With rev-vdW-DF2, we obtain for Nb₂Pd (#69) (biaxially strained by +1% in the (100) plane) an average volume per atom of 16.9 Å^3/atom.

With r2SCAN+SOC, we obtain for CaZnSn (#194) an average volume per atom of 25.1 Å^3/atom. When CaZnSn (P63mc) is measured, the volume is 23.86 Å³/atom (diffraction).

Calculations on In2Si2S3O3 (P1) (-1% uniaxial strain along [001]) with PET-MAD-S 1.6 (machine-learned potential) yield an average volume per atom of 17.0 Å^3/atom.

With GGA-PBEsol, we obtain for hcp Cu an average volume per atom of 11.4 Å^3/atom. Experiment gives Cu (Fm-3m) a volume of 11.81 Å³/atom (diffraction).

Calculations on LuCuSn (#194) with BEEF-vdW yield an average volume per atom of 21.2 Å^3/atom.

With r2SCAN+SOC, we obtain for Cs₃K₂AgSb₂ (#166) (biaxially strained by -4.5% in the (0001) plane) an average volume per atom of 38.8 Å^3/atom.

With rev-vdW-DF2, we obtain for Cs4Sn4Br5Cl7 (Pm) an average volume per atom of 34.8 Å^3/atom.

Calculations on VTl2F4 (I4/mmm) (+2.4% biaxial strain in the (001) plane) with PET-OMat-S (machine-learned potential) yield an average volume per atom of 18.7 Å^3/atom.